Calculated properties

Calculations on In3Ga2AlP6 [P3m1, No. 156] with PET-OMat-S+D3(BJ) (machine-learned potential) yield a mean atomic volume of 22.8 Å³/atom. Calculations on aluminum niobate (AlNbO4) [Pnc2, No. 30] with MACE-MPA-0 (machine-learned potential) yield a mean atomic volume of 10.5 Å³/atom. With CHGNet 0.3.0 (machine-learned potential), we obtain for Y2CoAl8 [P4/mmm, No. 123] a mean atomic volume of 18.1 Å³/atom. With PET-MAD-S 1.6 (machine-learned potential), we obtain for FeB-type YPt [Pnma, No. 62] (ε_[001] = +1.2%, uniaxial) a mean atomic volume of 22.1 Å³/atom. Calculations on rock-salt lithium chloride with SevenNet-l3i5 (machine-learned potential) yield a mean atomic volume of 17.2 Å³/atom. Measurements on LiCl (Fm-3m) find a volume of 17.00 Å³/atom (diffraction). With PBE+D4, we obtain for rock-salt CdS [Fm-3m] (started as Pmmn) a mean atomic volume of 20.0 Å³/atom. In experiments on CdS (F-43m), the volume is 24.81 Å³/atom (diffraction). Calculations on Ag4AlVO6 [F222] (+3% uniaxial strain along [010]) with GGA-PBE yield a mean atomic volume of 12.6 Å³/atom. With GGA-PBEsol, we obtain for CsRbAl2BrCl5 [Imm2] a mean atomic volume of 28.3 Å³/atom. With MACE-MPA-0 (machine-learned potential), we obtain for MgHfFe2Pt2 [Imm2, No. 44] (+2% (001) biaxial strain) a mean atomic volume of 16.0 Å³/atom. Calculations on ScBi2FeO6 [R3, No. 146] (at p = 20 GPa) with GGA-PBEsol yield a mean atomic volume of 10.7 Å³/atom. Calculations on Ge3Si3N8 [Cc] (+1% biaxial strain in the (010) plane) with PET-OMAD-S+D3(BJ) (machine-learned potential) yield a mean atomic volume of 11.4 Å³/atom. Calculations on TaW5Mo2 [Pm] with MACE-MPA-0 (machine-learned potential) yield a mean atomic volume of 16.2 Å³/atom. With PET-OMAD-S (machine-learned potential), we obtain for Na4HgP2 [R-3m, No. 166] a mean atomic volume of 25.9 Å³/atom. Experimentally, it has a volume of 26.32 Å³/atom (diffraction). Calculations on Sn2GeSi [R3m, No. 160] with GFN1-xTB (tight binding) yield a mean atomic volume of 27.9 Å³/atom. Calculations on base-centered orthorhombic (BCO) nitinol with r²SCAN yield a mean atomic volume of 13.5 Å³/atom. Measurements on TiNi (P21/m) find a volume of 13.70 Å³/atom (diffraction). With r²SCAN, we obtain for Ru4Ge3Si [R3, No. 146] a mean atomic volume of 14.0 Å³/atom. With PET-OMat-S (machine-learned potential), we obtain for Ag3Cu2NiSn2 [Pm, No. 6] (+3% (001) biaxial strain) a mean atomic volume of 17.2 Å³/atom. Calculations on Zr2PtNiSi2 [P21/m] with GGA-PBEsol yield a mean atomic volume of 15.3 Å³/atom. With PET-OMAD-S (machine-learned potential), we obtain for Y2Ru3Ni [R-3m, No. 166] a mean atomic volume of 16.6 Å³/atom. With MACE-MPA-0 (machine-learned potential), we obtain for MnS2 [Pa-3] (-0.75% uniaxial strain along [111]) a mean atomic volume of 13.6 Å³/atom. With MACE-MPA-0 (machine-learned potential), we obtain for cubic strontium hafnate a mean atomic volume of 14.2 Å³/atom. With TPSS, we obtain for RhCu2Al6 [C2/m, No. 12] (at p = 15 GPa) a mean atomic volume of 14.6 Å³/atom. With PBE+U, we obtain for PbBVO5 [P31, No. 144] a mean atomic volume of 13.7 Å³/atom. With r2SCAN+rVV10, we obtain for GeS2 [Ibam] a mean atomic volume of 25.5 Å³/atom. When GeS2 (I-42d) is measured, the volume is 22.88 Å³/atom (diffraction).